First-principles data

La3Sb (space group P6_3/mmc) | r2SCAN (remark: the magnetic order is undecided) | site magnetic moment (max.): 0.09 μB | magnetization: 0.05 T | absolute DOS spin polarization at EF: 3 % | magnetic energy difference ΔE = E_other − EFM (lowest-energy other order): 1.2 meV per magnetic atom
LaZr2Os5Ir (space group I4mm) | r2SCAN (remark: the magnetic order is undecided) | site magnetic moment (max.): 0.41 μB | magnetization: 0.04 T | absolute DOS spin polarization at EF: 11 % | magnetic energy difference ΔE = E_other − EFM (lowest-energy other order): 0.0 meV per magnetic atom
Li2CrI6 (space group C2/m) | r²SCAN+rVV10 (remark: the magnetic order is undecided) | site magnetic moment (max.): 3.03 μB | magnetization: 0.00 T | magnetic energy difference ΔE = E_other − EFM (lowest-energy other order): 0.0 meV per magnetic atom
Li2AgFeF6 (space group R3) | r²SCAN+U | site magnetic moment (max.): 4.07 μB | magnetization: 0.00 T | magnetic energy difference ΔE = E_other − EFM (lowest-energy other order): -1 meV per magnetic atom
UZrC2 (space group R-3m) | r2SCAN | site magnetic moment (max.): 0.84 μB | magnetization: 0.00 T | absolute DOS spin polarization at EF: 0.0 % | magnetic energy difference ΔE = E_other − EFM (lowest-energy other order): -21 meV per magnetic atom
Co2Ni3B4 (space group Immm) | r2SCAN | site magnetic moment (max.): 0.97 μB | magnetization: 0.00 T | absolute DOS spin polarization at EF: 0.0 % | magnetic energy difference ΔE = E_other − EFM (lowest-energy other order): -4 meV per magnetic atom
CaYNi2O4 (space group P4/mmm) | r2SCAN (remark: the magnetic order is undecided) | site magnetic moment (max.): 0.54 μB | magnetization: 0.00 T | absolute DOS spin polarization at EF: 0.0 % | magnetic energy difference ΔE = E_other − EFM (lowest-energy other order): -2 meV per magnetic atom
Ti3Mn3BP2 (space group P-62m) | r2SCAN | site magnetic moment (max.): 2.29 μB | magnetization: 0.00 T | absolute DOS spin polarization at EF: 0.0 % | magnetic energy difference ΔE = E_other − EFM (lowest-energy other order): -27.2 meV per magnetic atom
calcium ferrate(IV) (space group P2_1/c) | HSE06 | site magnetic moment (max.): 3.84 μB | magnetization: 0.00 T [measured: ordered moment 3.5 μB (for Fe, the larger of two sites' moments, by neutron diffraction)]
MnSbSe2I (space group C2/m) | r²SCAN+rVV10 | site magnetic moment (max.): 4.43 μB | magnetization: 0.00 T | magnetic energy difference ΔE = E_other − EFM (lowest-energy other order): -23 meV per magnetic atom
LaOsH6 (space group P-1) | r2SCAN | site magnetic moment (max.): 0.29 μB | magnetization: 0.00 T | magnetic energy difference ΔE = E_other − EFM (lowest-energy other order): -9 meV per magnetic atom
W2O3Br4 (space group C2/m) | r2SCAN (remark: the magnetic order is undecided) | site magnetic moment (max.): 0.31 μB | magnetization: 0.09 T | absolute DOS spin polarization at EF: 62 % | magnetic energy difference ΔE = E_other − EFM (lowest-energy other order): 3 meV per magnetic atom
Li2FeTcO6 (space group R3) | r²SCAN+U | site magnetic moment (max.): 3.79 μB | magnetization: 0.00 T | magnetic energy difference ΔE = E_other − EFM (lowest-energy other order): -33.1 meV per magnetic atom
NbMnRh6 (space group Fm-3m) | PBE | site magnetic moment (max.): 3.07 μB | magnetization: 0.26 T | absolute DOS spin polarization at EF: 44 % | magnetic energy difference ΔE = E_other − EFM (lowest-energy other order): 34 meV per magnetic atom
Mn3WO6 (space group R3) | r²SCAN+U | site magnetic moment (max.): 4.19 μB | magnetization: 0.51 T | magnetic energy difference ΔE = E_other − EFM (lowest-energy other order): -33 meV per magnetic atom [measured: ordered moment 4.2 μB (Ni3TeO6-type, for Mn, 5 K, neutron powder diffraction)]
Ti3Ga4 (space group P4/mbm) | r2SCAN | site magnetic moment (max.): 0.62 μB | magnetization: 0.00 T | absolute DOS spin polarization at EF: 0.0 % | magnetic energy difference ΔE = E_other − EFM (lowest-energy other order): -7.8 meV per magnetic atom
Cu2BeF6 (space group P2_1/c) | r²SCAN+rVV10 | site magnetic moment (max.): 0.76 μB | magnetization: 0.00 T | magnetic energy difference ΔE = E_other − EFM (lowest-energy other order): -6 meV per magnetic atom
AuCrS2 (space group R-3m) | r²SCAN+rVV10 | site magnetic moment (max.): 2.72 μB | magnetization: 0.00 T | magnetic energy difference ΔE = E_other − EFM (lowest-energy other order): -6 meV per magnetic atom
EuSn3I8 (space group R-3m) | r²SCAN+rVV10 (remark: the magnetic order is undecided) | site magnetic moment (max.): 6.92 μB | magnetization: 0.16 T | magnetic energy difference ΔE = E_other − EFM (lowest-energy other order): 0.0 meV per magnetic atom
MnCrN2 (space group P4/mmm) | r2SCAN | site magnetic moment (max.): 3.33 μB | magnetization: 0.00 T | absolute DOS spin polarization at EF: 0.0 % | magnetic energy difference ΔE = E_other − EFM (lowest-energy other order): -133 meV per magnetic atom
calcium iridate (space group Cmcm) | r²SCAN+rVV10 (remark: the magnetic order is undecided) | site magnetic moment (max.): 0.41 μB | magnetization: 0.00 T | absolute DOS spin polarization at EF: 0.0 % | magnetic energy difference ΔE = E_other − EFM (lowest-energy other order): -3 meV per magnetic atom [measured: saturation moment per atom 0.008 μB (polycrystal, 5 K, SQUID magnetometry)]
ThUB24 (space group P4/mmm) | r2SCAN | site magnetic moment (max.): 1.22 μB | magnetization: 0.00 T | absolute DOS spin polarization at EF: 0.0 % | magnetic energy difference ΔE = E_other − EFM (lowest-energy other order): -54 meV per magnetic atom
TiMnCo3Ge (space group P3m1) | r2SCAN | site magnetic moment (max.): 3.31 μB | magnetization: 0.96 T | absolute DOS spin polarization at EF: 100 % | magnetic energy difference ΔE = E_other − EFM (lowest-energy other order): 78 meV per magnetic atom
KMn2AsSe (space group I4mm) | r²SCAN+rVV10 | site magnetic moment (max.): 3.97 μB | magnetization: 0.00 T | magnetic energy difference ΔE = E_other − EFM (lowest-energy other order): -464 meV per magnetic atom